First-principles data

| crystal | symmetry | theory | remark | result | observed |
|---|---|---|---|---|---|
| NiCo2MnO6 | No. 146 | r2SCAN+U | - | maximum atomic magnetic moment μ_max 2.64 μ_B; magnetization 0.00 T; magnetic energy difference ΔE = E_other − EFM (lowest-energy other order) -26 meV per magnetic atom | - |
| Rb2HgNiCl6 | No. 139 | HSE06 | - | maximum atomic magnetic moment μ_max 1.68 μ_B; magnetization 0.00 T; magnetic energy difference ΔE = E_other − EFM (lowest-energy other order) -34 meV per magnetic atom | - |
| Cu3O4 | P4/m | r2SCAN | - | maximum atomic magnetic moment μ_max 0.44 μ_B; magnetization 0.00 T; magnetic energy difference ΔE = E_other − EFM (lowest-energy other order) -33 meV per magnetic atom | - |
| Na4FeO3 | No. 9 | r2SCAN | - | maximum atomic magnetic moment μ_max 3.19 μ_B; magnetization 0.00 T; magnetic energy difference ΔE = E_other − EFM (lowest-energy other order) -13 meV per magnetic atom | - |
| monoclinic double perovskite strontium gadolinium tantalate | - | r2SCAN | the magnetic order is undecided | maximum atomic magnetic moment μ_max 6.84 μ_B; magnetization 0.57 T; magnetic energy difference ΔE = E_other − EFM (lowest-energy other order) 0.0 meV per magnetic atom | - |
| LiCo2Se2 | Cmcm | r2SCAN | - | maximum atomic magnetic moment μ_max 1.95 μ_B; magnetization 0.00 T; absolute DOS spin polarization at EF 0.0 %; magnetic energy difference ΔE = E_other − EFM (lowest-energy other order) -34.1 meV per magnetic atom | - |
| NaSrOsTcO6 | No. 4 | r2SCAN | - | maximum atomic magnetic moment μ_max 1.32 μ_B; magnetization 0.00 T | - |
| LiCr2O4 | No. 74 | r2SCAN | - | maximum atomic magnetic moment μ_max 2.31 μ_B; magnetization 0.00 T; magnetic energy difference ΔE = E_other − EFM (lowest-energy other order) -19 meV per magnetic atom | - |
| V6S5Cl2 | Cm | r2SCAN | - | maximum atomic magnetic moment μ_max 2.32 μ_B; magnetization 0.00 T; magnetic energy difference ΔE = E_other − EFM (lowest-energy other order) -302 meV per magnetic atom | - |
| Sm7Hg6Si2 | No. 10 | r2SCAN | 4f moments left out; the magnetic order is undecided | maximum atomic magnetic moment μ_max 0.15 μ_B; magnetization 0.02 T; absolute DOS spin polarization at EF 6 % | - |
| KTiF4 | No. 123 | HSE06+D3 | - | maximum atomic magnetic moment μ_max 0.69 μ_B; magnetization 0.00 T; magnetic energy difference ΔE = E_other − EFM (lowest-energy other order) -27 meV per magnetic atom | - |
| CaMnCl4 | No. 88 | r2SCAN+U+rVV10 | - | maximum atomic magnetic moment μ_max 4.38 μ_B; magnetization 0.00 T; magnetic energy difference ΔE = E_other − EFM (lowest-energy other order) -3 meV per magnetic atom | - |
| SrNi2Pt3 | No. 191 | r2SCAN | - | maximum atomic magnetic moment μ_max 0.55 μ_B; magnetization 0.00 T; absolute DOS spin polarization at EF 0.0 %; magnetic energy difference ΔE = E_other − EFM (lowest-energy other order) -17 meV per magnetic atom | - |
| BaReF6 | No. 148 | r2SCAN | the magnetic order is undecided | maximum atomic magnetic moment μ_max 1.48 μ_B; magnetization 0.00 T; magnetic energy difference ΔE = E_other − EFM (lowest-energy other order) 0.0 meV per magnetic atom | - |
| CoFe4GaO8 | No. 4 | r2SCAN+U | - | maximum atomic magnetic moment μ_max 3.98 μ_B; magnetization 0.94 T; magnetic energy difference ΔE = E_other − EFM (lowest-energy other order) -125 meV per magnetic atom | - |
| Sr2Co2O5 | No. 65 | HSE06 | - | maximum atomic magnetic moment μ_max 2.87 μ_B; magnetization 0.00 T; magnetic energy difference ΔE = E_other − EFM (lowest-energy other order) -362 meV per magnetic atom | SrCoO2.5 (Ima2): ordered moment = 3.12 μB (for Co, give or take 0.13, the larger of two, on the octahedral site, at 10 K, by neutron diffraction, on a powder) |